First-principles data

rVV10 predicts that InGaS2 [P63mc] (remark: without LO-TO splitting) has a highest-frequency Γ mode without LO–TO splitting of 308 1/cm.
GGA-PBEsol predicts that YAlO3 [R-3c] (+1.5% biaxial strain in the (0001) plane, other dimensions held) (remark: without LO-TO splitting) has a highest-frequency Γ mode without LO–TO splitting of 727 1/cm.
LDA predicts that SrAu5 [P6/mmm] (+1.5% uniaxial strain along [0001]) (remark: without LO-TO splitting) has a highest-frequency Γ mode without LO–TO splitting of 210 1/cm.
PET-MAD-S 1.6 (machine-learned potential) gives InSb (+1% uniaxial strain along [111], other dimensions held) (remark: without LO-TO splitting) a highest-frequency Γ mode without LO–TO splitting of 174 1/cm. Experiment gives unstrained InSb (zincblende, F-43m) a highest zone-centre phonon of 179.6 cm⁻¹ (300 K, polarized micro-Raman).